At the HSE level, SbCOI3 (P4mm, #99) shows a calculated smallest direct band-gap energy Eg,dir of 0.52 eV. At the HSE level, CsInSiF6 (F-43m) shows a calculated smallest direct band-gap energy Eg,dir of 6.10 eV. At the HSE level, Pb3Br2Cl4 (P212121, #19) shows a calculated smallest direct band-gap energy Eg,dir of 4.63 eV. At the HSE level, alpha-bismuth(III) fluoride shows a calculated smallest direct band-gap energy Eg,dir of 6.01 eV. At the r²SCAN+U level, lanthanum chromium fluoride (LaCrF6) (R-3, #148) shows a calculated smallest direct band-gap energy Eg,dir of 4.11 eV. At the HSE level, HgP4 (P2/m) shows a calculated smallest direct band-gap energy Eg,dir of 0.92 eV. At the PBE0 level, chalcopyrite-type NaPN2 shows a calculated smallest direct band-gap energy Eg,dir of 7.08 eV and a density ρ of 3.17 g/cc. At the HSE level, Cd2O2F2 (P21/c, #14) shows a calculated smallest direct band-gap energy Eg,dir of 3.04 eV. At the r²SCAN level, ZnInGeN3 (P21) shows a calculated smallest direct band-gap energy Eg,dir of 1.05 eV. According to HSE, RbK2Bi (P63/mmc) has a calculated smallest direct band-gap energy Eg,dir of 0.39 eV. At the HSE level, BaF2 (P-3m1) shows a calculated smallest direct band-gap energy Eg,dir of 8.11 eV. In the lab, BaF2 (Fm-3m) shows a smallest direct gap of 11.0 eV (far-UV reflectance). According to HSE, Sr2MgMoO6 (I4/m) has a calculated smallest direct band-gap energy Eg,dir of 3.56 eV. When it is measured, the band gap is 2.7 eV (powder, diffuse reflectance).